First-principles data

Crystal	Space group	System	experimental value	Method	Remark	Result
MgPbO2	P4mm	-	-	PBE	doubtful	reciprocal of the direction-averaged inverse hole effective mass 1.226 m0
RbKCrO3	Cmce	-	-	r²SCAN	-	net magnetization 0.0 μB per atom
Ba3CaSi8	Cmmm	-	-	PBEsol	-	density ρ 3.981 g/cm3; average nearest-neighbor distance ⟨d_NN⟩ 2.682 Å; a 8.344 Å; unit-cell parameter b 9.723 Å; lattice parameter c 6.959 Å; ⟨d_NN⟩ (Ca site, 12-fold coordination) 3.364 Å
cubic LiNbO3	-	-	LiNbO3 (R3c): band gap = 3.76 eV (powder, diffuse reflectance)	TPSS	-	theoretical band gap 1.8 eV
PbSiGe2	P-4m2, tetragonal	-	-	SCAN	doubtful: it includes the strain energy of another functional's geometry	ΔE_f 0.2 eV atom⁻¹
Na2S	P6_3/mmc, hexagonal	-	-	PBEsol	doubtful: it includes the strain energy of another functional's geometry	total-energy difference E − E_Fm-3m 88.36 meV atom⁻¹
GaAlN2	P3m1	-2.4% biaxial strain in the (0001) plane	-	PET-OMAD-S (machine-learned potential)	-	volume per atom 11 Å^3/atom
ordered Ge2.5Si0.5N4	F-43m, cubic	+1.5% uniaxial strain along [111]	-	PBE+D3(BJ)	doubtful	reciprocal of the direction-averaged inverse hole effective mass 0.724 m0
Ru3Ni5Ge2Si2	P3m1, trigonal	+1.6% biaxial strain in the (0001) plane	-	PBEsol	-	volume per atom 12 Å^3/atom
hexagonal MoP	-	-1.5% biaxial strain in the (0001) plane	unstrained MoP (P-6m2): band gap = 0 eV (a metal, no gap)	LDA	-	theoretical band gap 0.0 eV
ZB InP	-	+3% biaxial strain in the (001) plane	unstrained InP (zinc blende (B3), F-43m): highest zone-centre phonon = 306.9 cm⁻¹ (confocal micro-Raman)	PBE+D3(BJ)	without LO-TO splitting	maximum zone-center phonon frequency (no LO-TO splitting) 288 1/cm
KYMo2O6	P-6m2, hexagonal	on the lattice of KYMn2O6	-	PBE	-	average nearest-neighbor distance ⟨d_NN⟩ 2.139 Å; ⟨d_NN⟩ (Mo site, 6-fold coordination) 2.007 Å
Hf2TiC2N	P-3m1, trigonal	-	-	LAK	-	D(E) averaged from about 0.2 eV below to about 0.2 eV above E_F 0.159 states/eV per atom
KMgSb	P4/nmm, tetragonal	-	-	LDA	-	electron effective mass 0.27 m0
SnHgSe2	P-6m2	on the lattice of PbHgSe2	-	PBE+D3(BJ)	-	theoretical band gap 0.0 eV
Hf5S2Se8	P-3m1	+3% biaxial strain in the (0001) plane	unstrained HfS0.4Se1.6 (alloy, CdI2-type layered hexagonal, P-3m1): band gap = 1.35 eV (300 K, optical absorption)	PBE	-	theoretical band gap 0.6 eV